DFT results

crystal & symmetry & case & experiment & functional & remark & result \\
\hline
Ge$_{2}$N$_{2}$O & Imm2 & under biaxial strain of +0.8% in the (001) plane & unstrained Ge2N2O (Cmc21): volume = 13.68 Å³/atom (diffraction) & r2SCAN & - & V/N 13.9 Å3/atom \\
As$_{4}$SO$_{3}$ & P1 & - & - & r2SCAN+D3(BJ) & - & formation energy per atom -0.53 eV/atom \\
calcium metagermanate & Cmcm & cell parameters taken from CaSnO$_{3}$ & - & HSE06 & - & calculated minimum direct band gap 2.960 eV \\
SrNi$_{2}$As$_{2}$ & P$\bar{3}$m1 & - & SrNi2As2 (I4/mmm): band gap = 0 eV (a metal, no gap) & HSE06 & - & calculated band gap 0.00 eV \\
L12 Pd$_{3}$Au & Pm$\bar{3}$m & - & - & HSE06 & doubtful & mean Fermi velocity ⟨v$_{F}$⟩ 3.663 10⁵ m/s \\
Mg6Pd2Zn & P-3m1 & - & - & PET-MAD-S 1.6 (machine-learned potential) & - & V/N 17.8 Å3/atom \\
NbNiGe & P4/nmm & - & - & PBEsol & - & V/N 14.0 Å3/atom \\
RuAgO$_{3}$ & Pmmm & - & - & PBEsol & - & θ$_{D}$ from elastic constants 371.8 K \\
Lu$_{2}$Pd$_{2}$PBiO$_{2}$ & P4mm & - & - & HSE06 & - & density of states within about 0.2 eV of the Fermi energy 0.375 states/eV per atom \\
ZnCP$_{2}$ & R$\bar{3}$m & - & - & PBEsol & - & V/N 17.8 Å3/atom \\
LaAgO2 & P63/mmc & - & - & PBEsol & without LO-TO splitting & highest-frequency Γ mode without LO–TO splitting 625 cm⁻¹ \\
Mg$_{2}$Zn$_{2}$STe$_{3}$ & Pmm2 & +1% axial strain in the [100] direction & - & PBEsol & without LO-TO splitting & highest-frequency Γ mode without LO–TO splitting 336 cm⁻¹ \\
double perovskite Ba$_{2}$MgTeO$_{6}$ & - & - & - & LDA & - & bulk elastic modulus 137 GPa \\
tau-MnAl & P4/mmm & -0.5% uniaxial strain along [100] & unstrained MnAl (τ, P4/mmm): ordered moment = 1.94 μB (for Mn) & r2SCAN & - & density of states within about 0.2 eV of the Fermi energy 0.507 states/eV per atom; mean Fermi velocity ⟨v$_{F}$⟩ 5.461 10⁵ m/s; spin polarization P close to the Fermi level -44.20 %; max. atomic spin moment m$_{s}$ 2.896 μ_B; elastic strain energy 0.208 meV atom⁻¹; σ (uniaxial, tension positive) -1.151 GPa \\
Hf$_{2}$GeS$_{4}$Se$_{2}$ & Cm & -1% axial strain in the [010] direction & - & r2SCAN+D3(BJ) & - & elastic strain energy 0.986 meV atom⁻¹; σ (uniaxial, tension positive) -1.362 GPa \\
Ti$_{2}$Au$_{2}$InGa$_{3}$ & Fmmm & - & - & r2SCAN & - & average nearest-neighbor distance around Ga (CN = 12) 2.874 angstrom \\
Cd$_{4}$HgSe$_{5}$ & I$\bar{4}$m2 & - & - & Stillinger-Weber (force field) & - & V/N 27.8 Å3/atom \\
Sc3Rh3Fe2CoCd3 & Imm2 & - & - & PBEsol & - & calculated band gap 0.00 eV \\
TiNb$_{3}$B$_{4}$ & Pmm2 & - & - & PET-OMAD-S (machine-learned potential) & - & formation energy per atom -0.87 eV/atom \\
Sr$_{2}$AgCuSe$_{4}$ & C2/m & - & - & HSE06 & - & calculated band gap 0.55 eV \\
Mg$_{3}$Ir$_{2}$RhGa$_{3}$ & P$\bar{6}$2m & - & - & PET-OMAD-S (machine-learned potential) & - & bulk elastic modulus 126 GPa \\
Ga6N2P3As & P3m1 & +3% biaxial strain in the (0001) plane & - & LDA & - & density of states within about 0.4 eV of the Fermi energy 0.062 states/eV per atom; elastic strain energy 19.18 meV atom⁻¹; mean in-plane stress σ$_{∥}$ (positive = tensile) 5.709 GPa \\
In$_{3}$AlPNSb$_{2}$ & Pm & - & - & MACE-MPA-0 (machine-learned potential) & - & modulus of rigidity (Hill average) 20.14 GPa; E$_{Hill}$ 54.09 GPa; maximum zone-centre phonon frequency ω$_{max}$ of the modelled cell 598.5 cm⁻¹; Voigt-Reuss-Hill Poisson ratio ν$_{VRH}$ 0.343; polycrystalline longitudinal elastic wave velocity v$_{l}$ 3.953 km/s; polycrystalline transverse sound velocity 1.932 km/s \\
La$_{2}$InS$_{4}$Cl & C2/m & - & - & WC & - & hole eff. mass (directional harmonic avg.) 0.476 m_0 \\
HgZn4SeTe4 & Cm & - & - & Stillinger-Weber (force field) & - & V/N 28.1 Å3/atom \\
CuGaCl$_{4}$ & I$\bar{4}$ & - & CuGaCl4 (P-42c): volume = 24.90 Å³/atom (288 K, diffraction) & HSEsol & - & V/N 25.2 Å3/atom \\
Ti$_{3}$Ru$_{4}$Al & Pmmm & - & - & r2SCAN & - & ρ(300 K) 7.7 uOhm cm \\
MgNiP & P$\bar{6}$m2 & - & - & HSE06 & - & density of states within about 0.2 eV of the Fermi energy 0.310 states/eV per atom; mean Fermi velocity ⟨v$_{F}$⟩ 8.855 10⁵ m/s \\
AuSi$_{2}$P$_{3}$ & Imm2 & - & - & PBEsol & - & lowest zone-centre optic mode frequency (negative when imaginary) 46.49 cm⁻¹; isotropic average of the lattice thermal conductivity tensor at room temperature 7.862 W/m-K; mean κ$_{lat}$ of the monoisotopic crystal at room temperature 7.915 W/m-K \\
ZrCu2Zn & Fm-3m & - & - & SOGGA & - & density of states within about 0.2 eV of the Fermi energy 0.332 states/eV per atom; mean Fermi velocity ⟨v$_{F}$⟩ 5.605 10⁵ m/s; direction-averaged Drude plasma frequency 4.309 eV; direction-averaged ρλ 15.46 10⁻¹⁶ Ω m² \\
Cu2CaSiS3Se & Cm & - & - & r2SCAN+SOC & - & formation energy per atom -0.97 eV/atom \\
PtNiAl2 & I-4m2 & - & - & PBEsol & - & density of states within about 0.2 eV of the Fermi energy 0.242 states/eV per atom; mean Fermi velocity ⟨v$_{F}$⟩ 7.631 10⁵ m/s; modulus of rigidity (Hill average) 52.88 GPa; E$_{Hill}$ 144.9 GPa; C11 238.9 GPa; C12 218.4 GPa \\